Simulation summary

Compound  Symmetry  Method  Energy of formation [eV/atom]  experimental value
Zn2PdV2O8  P-1  r²SCAN  -2.0  -
cubic Fe<sub>15</sub>Ga<sub>8</sub>Hf<sub>6</sub>  Fm-3m, No. 225  r²SCAN  -0.2  -
rhombohedral Al<sub>3</sub>BiIn<sub>2</sub>Sb<sub>4</sub>  R3m, No. 160  HSE06+D3  -0.1  -
triclinic CrLi<sub>2</sub>O<sub>8</sub>W<sub>2</sub>  P-1, No. 2  r2SCAN+U  -2.3  -
triclinic Li<sub>6</sub>NiO<sub>7</sub>Sc<sub>2</sub>  P-1, No. 2  r2SCAN+rVV10  -2.5  -
hexagonal GeI<sub>2</sub> (germanium diiodide)  P6<sub>3</sub>/mmc, No. 194  r2SCAN+D4  -0.2  GeI2 (P-3m1): formation enthalpy -77.83 kJ/mol, or -0.2689 eV/atom (powder, 298 K, solution calorimetry)
Zn2Ge3O8  P4332  r²SCAN  -1.8  -
trigonal Mg<sub>7</sub>Na<sub>5</sub>Sr<sub>6</sub>  P-3m1, No. 164  r²SCAN  0.0  -
Ru4ZnSi3  P4/mmm  r²SCAN  -0.5  -
rhombohedral B<sub>3</sub>NZr<sub>3</sub>  R3m, No. 160  r²SCAN  -1.2  -
hexagonal AgBa<sub>3</sub>HgSb<sub>3</sub>  P-6, No. 174  r²SCAN  -1.0  -
tetragonal InMg  P4/mmm, No. 123  r2SCAN+rVV10  -0.1  -
AgAu4I4Br  I212121  HSEsol  -0.1  -
orthorhombic InN (indium nitride)  Pbca, No. 61  r²SCAN  0.0  InN (P63mc): formation enthalpy -4.8 kcal/mol, or -0.104 eV/atom (298 K)
monoclinic BrCaCl<sub>4</sub>NaSn  Cm, No. 8  r2SCAN+rVV10  -1.9  -
cubic IrSnTi  F-43m, No. 216  r²SCAN  -0.7  -
monoclinic AuCuDy<sub>2</sub>Sr<sub>2</sub>Te<sub>6</sub>  P2<sub>1</sub>/m, No. 11  r2SCAN+rVV10  -1.4  -
orthorhombic BaRbSb  Pnma, No. 62  r²SCAN  -1.0  -
rhombohedral SnSe<sub>2</sub> (tin diselenide)  R-3m, No. 166  r2SCAN+rVV10  -0.4  SnSe2 (P-3m1): formation enthalpy -125 kJ/mol (298 K)
Ga4Al2P4S3  Imm2  r2SCANh  -0.8  -
Ag2Pb2Te2S  R-3m  r2SCAN+rVV10  -0.3  -
monoclinic K<sub>8</sub>Pr<sub>6</sub>S<sub>12</sub>Se<sub>3</sub>  P2, No. 3  r2SCAN+rVV10  -1.9  -
orthorhombic Cd<sub>3</sub>Cs<sub>2</sub>Te<sub>4</sub>  Ibam, No. 72  r²SCAN  -0.9  -
orthorhombic BiKO<sub>6</sub>Ti<sub>2</sub>  Amm2, No. 38  r²SCAN  -2.7  -